{"compound": "InGaSb2", "space_group": "F-43m", "method": "DFT (LDA)", "theoretical bandgap [eV]": 0.0, "observed": "Ga0.5In0.5Sb (alloy, F-43m): band gap 0.43 eV"}
{"compound": "ordered Sn0.1Si0.9", "space_group": "I-4, no. 82", "system": "lattice fixed to that of GeSi9", "method": "GLLB-SC", "theoretical bandgap [eV]": 0.9}
{"compound": "ReNbS3Te", "space_group": "P3m1, no. 156", "method": "PBE+D3(BJ)", "theoretical bandgap [eV]": 0.0}
{"compound": "Ga4PAs2Sb", "space_group": "Pmm2", "method": "hybrid DFT (HSE06)", "remark": "doubtful: the step to a band edge, which was taken from another method's bands, may not hold here", "theoretical bandgap [eV]": 1.0}
{"compound": "ferroelectric orthorhombic zirconia", "system": "+3% equibiaxial strain in (100)", "method": "DFT (PBE)", "theoretical bandgap [eV]": 3.6, "observed": "unstrained ZrO2 (phase not stated): band gap 5.8 eV (indirect)"}
{"compound": "LaYTa2O8", "space_group": "P2", "system": "+4.5% shear strain between [010] and [100]", "method": "HSE06@PBE", "theoretical bandgap [eV]": 5.9}
{"compound": "SnTeSe", "system": "sheet, on the lattice of WTeSe", "method": "DFT (PBE)", "theoretical bandgap [eV]": 0.0}
{"compound": "LaAgO2", "space_group": "R-3m", "system": "at 2.5 GPa", "method": "HSE06@PBE", "remark": "doubtful: the step to a band edge, which was taken from another method's bands, may not hold here", "theoretical bandgap [eV]": 4.3}
{"compound": "akimotoite (magnesium metasilicate)", "space_group": "R-3, no. 148", "system": "-1% [0001] uniaxial strain", "method": "HSE06@PBE", "theoretical bandgap [eV]": 8.0, "observed": "unstrained MgSiO3 (enstatite, Pbca): band gap 8.8 eV (300 K, normal-incidence specular reflectance)"}
{"compound": "aluminum nitride (AlN)", "method": "HSE06@PBE", "theoretical bandgap [eV]": 5.4, "observed": "band gap 6.2 eV (2H, direct)"}
{"compound": "WMoSe4", "space_group": "P-6m2", "system": "+1.5% biaxial strain in the (0001) plane", "method": "PBE0", "theoretical bandgap [eV]": 1.9, "observed": "Mo0.5W0.5Se2 (monolayer, P63/mmc): optical gap 1.57 eV (monolayer, 300 K, photoluminescence)"}
{"compound": "SnHfSr2O6", "space_group": "I4/m, no. 87", "method": "HSE06@PBE", "theoretical bandgap [eV]": 5.9}
{"compound": "antimony sulfobromide (SbSBr)", "space_group": "Pnma, no. 62", "system": "+2.25% biaxial strain parallel to (001), zero out-of-plane strain", "method": "HSE06@PBE", "theoretical bandgap [eV]": 2.3, "observed": "unstrained SbSBr (Pnma): band gap 2.2 eV (single crystal, photoconductivity spectrum)"}
{"compound": "ordered GeS0.5Te0.5", "space_group": "R3m, no. 160", "system": "+1.5% equibiaxial strain in (10-10)", "method": "HSE06@PBE", "theoretical bandgap [eV]": 0.4}
{"compound": "Ba2ZrTiO6", "space_group": "P4mm", "method": "hybrid DFT (HSE06)", "theoretical bandgap [eV]": 3.1, "observed": "Ba2ZrTiO6 (alloy, Pm-3m): band gap 3.3 eV (diffuse reflectance)"}
{"compound": "β-beryllium oxide", "method": "HSE06@PBE", "theoretical bandgap [eV]": 9.1, "observed": "BeO (P63mc): band gap 10.6 eV"}
{"compound": "HfTiI8", "space_group": "P2", "method": "r²SCAN+rVV10", "theoretical bandgap [eV]": 1.2}
{"compound": "Pb2ZrTiO6", "space_group": "Pmm2", "system": "-1% biaxial strain in the (001) plane", "method": "HSE03", "theoretical bandgap [eV]": 3.4}
{"compound": "GeZrO4", "space_group": "Pmn2_1, no. 31", "system": "lattice fixed to that of HfZrO4", "method": "DFT (PBEsol)", "theoretical bandgap [eV]": 1.1}
{"compound": "Ni2SeO", "space_group": "P4/mmm, no. 123", "system": "P = 7.5 GPa", "method": "DFT (PBEsol)", "theoretical bandgap [eV]": 0.0}
{"compound": "ordered Ge0.5Si0.5O2", "space_group": "Cmmm, no. 65", "system": "+1% [100] uniaxial strain", "method": "GLLB-SC", "theoretical bandgap [eV]": 4.9}
{"compound": "Al2PSb", "space_group": "P3m1", "method": "GW (G₀W₀@PBE)", "theoretical bandgap [eV]": 1.0}
{"compound": "ordered KTa0.5Nb0.5O3", "space_group": "Fm-3m, no. 225", "method": "HSE06@PBE", "theoretical bandgap [eV]": 3.7, "observed": "KTa0.5Nb0.5O3 (alloy): band gap 3.6 eV"}
{"compound": "tetragonal rutile vanadium dioxide", "system": "initial space group P21/c", "method": "DFT (PBE)", "theoretical bandgap [eV]": 0.0, "observed": "VO2 (P21/c): band gap 0.6 eV (298 K)"}